First-principles data

[DFT (PBEsol)] zircon-type CrLuO₄: volume per atom = 12.5 Å³ per atom; vs expt.: volume = 12.76 Å³/atom (diffraction)
[SevenNet-0 (machine-learned potential)] Cu₃Co₂ (space group C2/m): volume per atom = 11.3 Å³ per atom
[DFT (PBEsol)] IrPdV₁₄ (space group Pm3̄m): volume per atom = 13.0 Å³ per atom
[DFT (PBEsol)] Cd₄Sn₄S₄TeSe₃ (space group Fmm2): volume per atom = 23.7 Å³ per atom
[vdW-DF3-opt1] HfRuCoAl (space group Imm2): volume per atom = 14.1 Å³ per atom
[DFT (PBEsol)] Sn₂Ge₃SSe₄ (space group Cm): volume per atom = 23.1 Å³ per atom
[DFT (r2SCAN)] Sn₄CuCo₂ (space group R3̄m): volume per atom = 18.4 Å³ per atom
[DFT (PBEsol)] Cr₃V₂ZrNb₆ (space group Cmmm): volume per atom = 15.5 Å³ per atom
[rev-vdW-DF2] TlCaSBr (space group R3m): volume per atom = 29.2 Å³ per atom
[HSE06+D3(BJ)] VNb₂S₆ (space group Cm): volume per atom = 17.8 Å³ per atom
[MACE-MPA-0 (machine-learned potential)] Zr3GaN (space group Cmcm): volume per atom = 17.0 Å³ per atom
[r2SCAN+D3(BJ)] copper aluminium diselenide (CuAlSe₂) (space group P4₂/m): volume per atom = 24.9 Å³ per atom; vs expt.: CuAlSe2 (I-42d): volume = 21.54 Å³/atom (diffraction)